Calculated properties

Calculations on a two-dimensional crystal of VSe2H (parallel-stacked bilayer, Se on top of Se) with DFT (LDA) yield an E_vac − E_CBM of 4.58 eV.

With DFT (r2SCAN), we obtain for orthorhombic TaLaO4 a calculated bandgap of 3.84 eV.

Calculations on Zr6FeSe2 (P-62m) with hybrid DFT (HSE06) yield a formation energy of -0.61 eV per atom.

Calculations on monoclinic In2AsP (No. 8) with DFT (r2SCAN) yield a volumetric mass density of 5.144 g/cm^3, a mean NN distance of 2.582 Å, an a-axis lattice constant of 15.73 Å, a cell parameter along the b axis of 4.240 Å, a length of lattice vector c of 7.340 Å and a lattice parameter β (conventional cell) of 117.8 degrees.

Calculations on wurtzite-derived Zn2PN3 with HSE06+BSE yield a n_BSE(589 nm) of 2.344.

Calculations on orthorhombic Nb4TiHf (No. 38) (1/1 superlattice) with BEEF-vdW (remark: doubtful: it includes the strain energy of another functional's geometry) yield a formation energy of 0.07 eV per atom.

Calculations on rock salt ZrN with DFT (r2SCAN) yield a bulk modulus B0 of 264 GPa. Measurements on it find a bulk modulus of 216 GPa (single crystal, from measured single-crystal elastic constants).

With DFT (r2SCAN), we obtain for cubic PtTi3 (No. 221) a DOS within ~0.4 eV of EF of 1.335 states/eV per atom.